## HfAg3S4 (space group #215)
vdW-DF2 results
formation energy: -0.68 eV per atom

## CsKIn2Pb2 (space group #99)
r²SCAN results
a-axis lattice constant: 4.980 angstrom
c: 9.306 angstrom
crystallographic density Dx: 5.872 g cm⁻³
mean nearest-neighbour (NN) spacing: 3.314 angstrom
minimum first-shell coordination distance d_min of In: 3.103 angstrom
longest center-to-vertex distance in the In coordination polyhedron: 3.132 angstrom

## TaRu5 (space group #189)
r²SCAN results
electronic DOS in a window of about ±0.2 eV centered on the Fermi energy: 1.017 states/eV per atom
intraband plasma frequency ωp (isotropic average): 5.039 eV
in-plane Drude plasma frequency: 4.880 eV
ħω_p,c: 5.342 eV
(ρλ)_avg over directions: 7.609 10⁻¹⁶ Ω m²
(ρλ)_ab: 8.012 10⁻¹⁶ Ω m²

## MgLaNO (space group Pmc21)
GGA-PBEsol results
calculated smallest valence-to-conduction band gap at the same k-point: 1.035 eV

## YZr2N3 (space group #139), biaxial ε∥ = -1%, (001) plane
GGA-PBEsol results
volume: 12.3 Å^3/atom

## CoAuCu (space group P3m1), +1% biaxial strain in the (11-20) plane
GGA-PBEsol results
electronic DOS in a window of about ±0.2 eV centered on the Fermi energy: 0.965 states/eV per atom
mean Fermi speed: 3.373 10⁵ m/s
spin polarization near the Fermi level: -67.82 %
maximum atom-resolved spin moment: 1.734 μB
energy difference ΔE with respect to the unstrained lattice: 2.195 meV per atom
average in-plane normal stress (+ tensile, − compressive): 2.486 GPa

## BaCaF2 (space group R-3m)
PET-MAD-S 1.6 (machine-learned potential) results
polycrystalline shear modulus in the Voigt-Reuss-Hill approximation: 23.60 GPa
Hill-averaged Young's modulus: 59.48 GPa
c11: 73.47 GPa
c12: 22.72 GPa
c13: 24.42 GPa
c33: 82.79 GPa

## Cs3PS3 (space group #160)
BLYP results
remark: doubtful: it relaxed to a cell whose proportions differ from the given one's by over 8%
formation energy: -1.13 eV per atom

## Ba2OPo (space group #129)
GGA-PBEsol results
ΘD (elastic): 167.7 K

## KAlTe2 (space group I4/mcm)
GGA-PBEsol results
volume: 31.1 Å^3/atom

## CaTl2O2 (space group R-3m)
LDA results
lowest zone-center optical phonon frequency (negative if imaginary): 40.63 cm⁻¹

## Ti2Rh (space group #139)
HISS results
remark: doubtful: the average over energy may be far from the value at the Fermi level itself, and can even change the other way
electronic DOS in a window of about ±0.2 eV centered on the Fermi energy: 0.320 states/eV per atom

## As2Se3 (space group #166), biaxial ε∥ = +2.4%, (0001) plane
HSE06+D3 results
volume: 23.3 Å^3/atom
experimental value: unstrained As2Se3 (P21/c): volume = 25.62 Å³/atom (diffraction)

## Bi3SbSe2Te4 (space group R3m)
rVV10 results
remark: without LO-TO splitting
top zone-centre optical mode: 159 cm⁻¹

## BiSbSeTe2 (space group #10)
LDA results
remark: without LO-TO splitting
top zone-centre optical mode: 168 cm⁻¹

## W2SiP (space group #99)
PET-OMAD-S (machine-learned potential) results
lowest zone-center optical phonon frequency (negative if imaginary): 148.1 cm⁻¹